Computed values

DFT-PBEsol run on half-Heusler ScPdSb [F-43m], biaxially strained by +2.25% in the (110) plane finished: mean atomic volume = 21 Å³ per atom
r²SCAN+SOC run on NiAs-type SnCu [P6_3/mmc], uniaxial strain ∥ [0001]: -4.5% finished: mean atomic volume = 18 Å³ per atom; vs experiment: unstrained SnCu (P63/mmc): volume = 19.33 Å³/atom (diffraction)
PET-OMAD-S+D3(BJ) (machine-learned potential) run on Ga2AlAs3 [Imm2] finished: mean atomic volume = 22 Å³ per atom
MEAM (force field) run on NiPd [P-3m1] finished: mean atomic volume = 13 Å³ per atom
DFT-PBE run on ordered Ga0.5Al0.5Sb [Ima2] finished: mean atomic volume = 30 Å³ per atom
DFT-PBEsol run on HfNbN2 [P4/mmm] finished: mean atomic volume = 11 Å³ per atom
PET-OMAD-S+D3(BJ) (machine-learned potential) run on 3R-tungsten(IV) sulfide, at 0.5 GPa finished: mean atomic volume = 16 Å³ per atom; vs experiment: WS2 (R3m) at ambient pressure: volume = 17.74 Å³/atom (diffraction)
MACE-MPA-0 (machine-learned potential) run on Cu2NiSn [Pm] finished: mean atomic volume = 14 Å³ per atom; vs experiment: Cu2NiSn (Fm-3m): volume = 13.26 Å³/atom (diffraction)
PET-OMAD-S (machine-learned potential) run on PdNi6AgIn4 [Pmm2] finished: mean atomic volume = 16 Å³ per atom
PET-OMat-S (machine-learned potential) run on vanadium(II) selenide (VSe) [P6_3mc] finished: mean atomic volume = 24 Å³ per atom; vs experiment: VSe (P63/mmc): volume = 16.59 Å³/atom (diffraction)
MACE-MPA-0 (machine-learned potential) run on ordered ZnS0.5Se0.5 [P3m1], biaxially strained by -1.2% in the (0001) plane finished: mean atomic volume = 22 Å³ per atom
AM05 run on BaMgHfTiO6 [F-43m] finished: mean atomic volume = 13 Å³ per atom
DFT-PBEsol run on Ni6GeSi [P4/mmm], +1% biaxial strain in the (001) plane finished: mean atomic volume = 11 Å³ per atom
PET-OMAD-S+D3(BJ) (machine-learned potential) run on LiCuO2 [C2/m], at 2.5 GPa finished: mean atomic volume = 9 Å³ per atom
DFT-PBE run on β-trisilicon tetranitride, uniaxial strain ∥ [0001]: +1.6% finished: mean atomic volume = 11 Å³ per atom; vs experiment: unstrained Si3N4 (P63/m): volume = 10.42 Å³/atom (diffraction)
DFT (r2SCAN) run on Mg2ZnO3 [P-6m2] finished: mean atomic volume = 11 Å³ per atom
DFT-PBE run on MnO2 [Fd-3m] finished: mean atomic volume = 11 Å³ per atom; vs experiment: MnO2 (P42/mnm): volume = 9.21 Å³/atom (diffraction)
revPBE run on L12 AuAg3 [Pm-3m] finished: mean atomic volume = 18 Å³ per atom
WC run on beryllium monoxide (BeO) [F-43m], biaxially strained by -1.6% in the (111) plane finished: mean atomic volume = 7 Å³ per atom; vs experiment: unstrained BeO (P63mc): volume = 6.90 Å³/atom (diffraction)
optB88-vdW run on tantalum trialuminide (TaAl3) [I4/mmm] finished: mean atomic volume = 16 Å³ per atom
DFT (r2SCAN) run on MgCd2TeO6 [Fm-3m] finished: mean atomic volume = 12 Å³ per atom
PBE+D3(BJ) run on ordered HfSe1.75Te0.25 [Pm], biaxially strained by +1% in the (001) plane finished: mean atomic volume = 25 Å³ per atom
PET-OMAD-S (machine-learned potential) run on ordered Ta1.5Nb1.5Ge [R32] finished: mean atomic volume = 17 Å³ per atom
PET-OMat-S (machine-learned potential) run on W6AlSiC4 [P-6m2] finished: mean atomic volume = 12 Å³ per atom
DFT-PBE run on Sr2NbPbO6 [P4/mmm] finished: mean atomic volume = 15 Å³ per atom
DFT-PBE run on LuCoSi3 [Cmmm] finished: mean atomic volume = 16 Å³ per atom
PET-MAD-S 1.6 (machine-learned potential) run on V2H [I41/amd], +2% biaxial strain in the (100) plane finished: mean atomic volume = 10 Å³ per atom
PET-MAD-S 1.6 (machine-learned potential) run on rock-salt SrTe [Fm-3m] finished: mean atomic volume = 37 Å³ per atom
DFT-PBE run on antiperovskite Fe3GaN [Pm-3m], FM state finished: mean atomic volume = 11 Å³ per atom
SevenNet-0 (machine-learned potential) run on Ba3SrNb2O9 [P-3m1] finished: mean atomic volume = 16 Å³ per atom; vs experiment: Ba3SrNb2O9 (P63/mmc): volume = 16.33 Å³/atom (diffraction)
PBE+D3(BJ) run on ordered W0.75Mo0.25Se2 [Pmm2] finished: mean atomic volume = 20 Å³ per atom
EAM (force field) run on ordered W0.5Mo0.5 [Pmm2] finished: mean atomic volume = 16 Å³ per atom